Calculated properties

Ruddlesden-Popper MoO<sub>4</sub>Sr<sub>2</sub> by r2SCAN -> cell volume per atom 14 Å³/atom
NbO<sub>10</sub>V<sub>3</sub> [P-4m2] by r2SCAN+rVV10 -> theoretical density 3.75 g cm⁻³, energy relative to competing phases 98 meV per atom, crystal binding energy relative to isolated atoms 6.10 eV/atom
HgBr2 [Fd-3m] by r2SCAN+rVV10 -> theoretical density 6.64 g cm⁻³, energy relative to competing phases 22 meV per atom, crystal binding energy relative to isolated atoms 1.76 eV/atom; vs expt.: HgBr2 (Cmc21): cohesive energy = 1.57 eV per atom (heats of formation); HgBr2 (rhombic, Cmc21): density = 6.109 g/cm³ (298 K)
NNbO<sub>5</sub>Ti<sub>2</sub> [P2<sub>1</sub>/c] by r2SCAN with the gap of HSE06, with independent particles -> extinction coefficient k of the film at 532 nm 0.00, n<sub>film</sub>(532 nm) 2.79
AlCu<sub>2</sub>In<sub>3</sub> [P4/nmm] by r2SCAN -> formation energy -0.1 eV/atom
K<sub>4</sub>Li<sub>2</sub>RbTe<sub>2</sub> [Pnma], compare: mixture by PBEsol against the same mixture relaxed again -> PBEsol decomposition energy ΔE<sub>decomp</sub> (compound minus competing-phase mixture) 31 meV per atom
Mo<sub>6</sub>S<sub>8</sub>Zr [P1] by r2SCAN -> cell volume per atom 19 Å³/atom
Sn2Sb2Te2S3 [P-3m1] by HSE06+D3 -> cell volume per atom 26 Å³/atom
Cs<sub>3</sub>Ge [C2], wavelength: 555, thickness: 200 by r2SCAN, from the optical spectrum -> plasma frequency of the Drude term 1.69 eV
chalcopyrite As<sub>2</sub>MgSn [I-42d], temperature: 600, bands: hse06, carriers: electrons, doping: 19 by AMSET without the carriers' screening of phonons (r2SCAN's bands fitted to HSE06's, with spin-orbit coupling) -> Seebeck coefficient calculated with AMSET at 600 K and an electron concentration of 10¹⁹ cm⁻³ -136 uV/K
K5InSe4 [P21/m] by Boltzmann equation in r2SCAN+rVV10 -> mean fractional phonon linewidth ⟨Γ/ω⟩ at T = 300 K from vdW-corrected r²SCAN 10.0 %
eulytite (bismuth orthosilicate) by HSE06 -> calculated bandgap energy 5.3 eV; vs expt.: optical gap = 4.35 eV (single crystal, transmission cut-off wavelength)
AgLuP<sub>2</sub>S<sub>6</sub> [P-31c] by r2SCAN with the gap of HSE06, with independent particles -> largest principal refractive index in the long-wavelength limit 2.53, oscillator energy in the single-oscillator model of refractive index dispersion 6.3 eV
InLuN<sub>2</sub> [P3m1] by r2SCAN -> incompressibility 148 GPa
AlPO4 [P21], (001) surface by r2SCAN+rVV10 -> E<sub>surf</sub> 1.4 J/m²
Mg2Hf(CN2)N2 [P-3m1] by r2SCAN -> cell volume per atom 11 Å³/atom
gallium [P4<sub>2</sub>/mnm] by r2SCAN -> theoretical density 5.20 g cm⁻³, energy relative to competing phases 290 meV per atom, crystal binding energy relative to isolated atoms 2.55 eV/atom, total density of states (TDOS) at E<sub>F</sub> 0.37 per eV per atom; vs expt.: Ga (Cmce): cohesive energy = 277 kJ/mol (atomisation enthalpy); Ga (alpha (A11), Cmce): density = 5.91 g/cm³
Na<sub>2</sub>NiO<sub>2</sub> [Immm] by r2SCAN+U -> theoretical density 3.73 g cm⁻³, energy relative to competing phases 11 meV per atom
As<sub>2</sub>BaGe [I-42d] by HSE06+D3 -> calculated smallest valence-to-conduction band separation at the same k-point 0.83 eV, calculated band gap including spin-orbit coupling 0.46 eV, theoretical density 5.60 g cm⁻³, energy relative to competing phases 45 meV per atom
potassium pentaselenide [C2/m] by r2SCAN+rVV10 -> cell volume per atom 28 Å³/atom
Sr4La4Al6HfWO24 [C2/m] by r2SCAN -> elastic shear modulus 111 GPa, modulus of elasticity 279 GPa
CHf<sub>4</sub>N<sub>2</sub> [C2/m] by Meep, on r2SCAN -> polarization extinction ratio (PER) of the wire grid at 365 nm 22.6 dB, wire-grid polarizer transmittance at 365 nm 66 %
Al<sub>2</sub>BaPd<sub>2</sub> [P4/nmm] by r2SCAN -> elastic shear modulus 15 GPa, modulus of elasticity 43 GPa
Ca<sub>9</sub>N<sub>2</sub>Sn<sub>3</sub> [P-3m1] by r2SCAN -> cell volume per atom 26 Å³/atom
Ir<sub>8</sub>Lu<sub>3</sub>MgSc<sub>4</sub> [P4/mmm] by r2SCAN -> cell volume per atom 17 Å³/atom
InN<sub>4</sub>P<sub>2</sub> [P-62m] by HSE06 -> calculated smallest valence-to-conduction band separation at the same k-point 4.20 eV, theoretical density 3.99 g cm⁻³, energy relative to competing phases -30 meV per atom
zirconium diiodide [P6<sub>3</sub>/mmc] by HSE06 -> calculated bandgap energy 0.9 eV; vs expt.: ZrI2 (α (β-MoTe2 type), P21/m): band gap = 0.1 eV (approximate, electrical)
Ti4Nb4C5N3 [R-3m], spin-orbit: if heavy by anisotropic Eliashberg theory in r2SCAN -> T<sub>c</sub> (anisotropic Eliashberg, r2SCAN, any SOC correction included) 9.6 K
Fe<sub>8</sub>O<sub>9</sub> [P-1] by harmonic phonons (r2SCAN+U, with PBEsol+U's Born charges) -> lowest q = 0 optical phonon wavenumber at the r2SCAN+U level (negative for an unstable mode) 98 1/cm, average vibrational frequency from r2SCAN with a Hubbard U correction 306 1/cm, phonon zero-point energy E<sub>ZP</sub> from r2SCAN with a Hubbard U correction 56.9 meV per atom, upper limit of the r²SCAN+U phonon spectrum 577 1/cm, 1D u<sub>rms</sub>(Fe) at 0 K (r2SCAN+U) 0.0419 angstrom, Fe mean force constant ⟨F⟩ from r2SCAN+U 169 N/m
Al<sub>2</sub>IrRe<sub>4</sub> [I4/mmm] by r2SCAN, with independent particles -> extinction coefficient k of the film at 365 nm 3.23, n<sub>film</sub>(365 nm) 3.55
BCNiSm [P4/nmm] by r2SCAN -> room-temperature resistivity 20 uOhm cm
BiO<sub>3</sub>V [P2<sub>1</sub>/c] by r2SCAN+U -> cell volume per atom 12 Å³/atom